Computed values

H2CdO2 (Cm, #8) (+3% biaxial strain in the (001) plane, other dimensions held) was studied in revPBE0, where its calculated E_g equals 4.2 eV. In the lab, H2CdO2 (P-3m1) shows a band gap of 4.45 eV (nanostructure, 40 nm, optical absorption).

Within r2SCAN, TaNb2Au6In3 (Cmmm, #65) is found to have a cell volume per atom of 19 Å³ per atom.

Within optPBE-vdW, Cd3SnSe4 (I-42m, #121) (remark: doubtful: the cell is unstable against strain in DFT) is found to have a C11 of 47.31 GPa, a C12 of 37.14 GPa, a C13 of 36.64 GPa, a C33 of 46.75 GPa and a C44 of -2.59 GPa.

Cd6SSe5 (P3m1, #156) was studied in HISS, where its calculated direct band gap equals 1.967 eV.

ZrAuPb (P-6m2, #187) was studied in PBEsol, where its C44 equals 42.14 GPa, its ω_max(Γ) of the simulation cell equals 154.8 cm-1, its Poisson's ratio (Hill) equals 0.357, its speed of sound (longitudinal, polycrystalline) equals 3.429 km s⁻¹, its polycrystalline transverse sound velocity equals 1.615 km s⁻¹ and its Debye temperature from elastic constants equals 195.2 K.

Within HSEsol, LiSr2AgO4 (P4/mmm, #123) (+3% uniaxial strain along [001]) is found to have a cell volume per atom of 14 Å³ per atom.

YCuP2 (I-4m2, #119) was studied in RPA@r2SCAN (remark: doubtful: it includes the strain energy of another functional's geometry), where its formation energy equals -0.9 eV/atom.

Within LDA, NbVW (P-3m1) (+5.4% shear strain between [0001] and [1-100]) is found to have an electronic density of states near the Fermi level (within about 0.2 eV) of 1.075 states/eV per atom, an elastic strain energy of 9.792 meV per atom and a shear stress of 4.223 GPa.